First-principles data

ZnMnS₂ in P4̄m2 | rVV10 | E_form -0.61 eV/atom
Pt₄Sb in I4/m | PET-MAD-S 1.6 (machine-learned potential) | E_form -0.13 eV/atom
CdZnMgO₃ in P1 | SOGGA | E_form -1.65 eV/atom
Ga₃In₂P₃TeSe₂ in Pmm2 | MACE-MPA-0 (machine-learned potential) | E_form -0.42 eV/atom
Hf₂NaN₃ in P3̄m1 | vdW-DF-cx | E_form -1.65 eV/atom
HgCu₂SiSe₂Te₂ in C2 | PBEsol | E_form -0.17 eV/atom
ZrHf₂S₄Te₂ in P3m1 | SCAN+rVV10 | E_form -1.51 eV/atom
NaRbO in F4̄3m | HSE06 | E_form -0.89 eV/atom
NiY2SiO6 in R-3 | HSE06 | E_form -3.00 eV/atom
ZrRuFeSn in F-43m | LDA | E_form -0.47 eV/atom
Heusler FeCo2Ge in Fm-3m | LDA | E_form -0.18 eV/atom [experiment: formation enthalpy = -46 kJ/mol (give or take 0.022, at 298 K, by direct synthesis calorimetry)]
Al₅CuHf in P4/mmm | MS2 | E_form -0.23 eV/atom
Pt₅Os in Cmmm | SOGGA11 | E_form 0.07 eV/atom
BaNi2Si2N in I4/mmm | MACE-MPA-0 (machine-learned potential) | E_form -0.72 eV/atom
CuAuAg₂ in P4/mmm | HSE06 (remark: doubtful: it includes the strain energy of another functional's geometry) | E_form 0.02 eV/atom
NiPtCo₂ in I4/mmm | r2SCAN | E_form -0.11 eV/atom
CuYOS in P4/nmm | r2SCAN | E_form -2.28 eV/atom
InHgRbF₆ in P312 | SevenNet-l3i5 (machine-learned potential) | E_form -2.30 eV/atom
P₂SSe₂ in R3̄m | rVV10 | E_form 0.03 eV/atom
cubic Hf₃N₄ in I4̄3d | HSE06 (remark: doubtful: it includes the strain energy of another functional's geometry) | E_form -1.77 eV/atom
Al₂NaLiS₄ in I4̄ | TM | E_form -1.28 eV/atom
Nb4CN3 in Fmm2 | r2SCAN | E_form -1.09 eV/atom
Al₃ZnTi₃Si₂ in P6̄2m | PBEsol | E_form -0.45 eV/atom
ReSTe in P6̄m2 | PBEsol (remark: doubtful: it includes the strain energy of another functional's geometry) | E_form 0.04 eV/atom
NaRhCl6 in R-3 | rMS-RPBEl | E_form -0.53 eV/atom
SnThK₂S₄ in P2/m | r2SCAN | E_form -1.60 eV/atom
SrPdZn3 in I4mm | PBEsol | E_form -0.35 eV/atom
Ga₃Ag₂ in P3̄m1 | PBEsol | E_form 0.05 eV/atom
SnPb₅S₄Se₂ in P3̄m1 | PET-OMAD-S (machine-learned potential) | E_form -0.53 eV/atom
Al₄Cu₂CoIr in Cmm2 | PBEsol | E_form -0.53 eV/atom
Ag₃Ca₂ in P3̄m1 | r2SCAN | E_form -0.13 eV/atom
NbYN₂ in P6₃/mmc | AM05 | E_form -1.55 eV/atom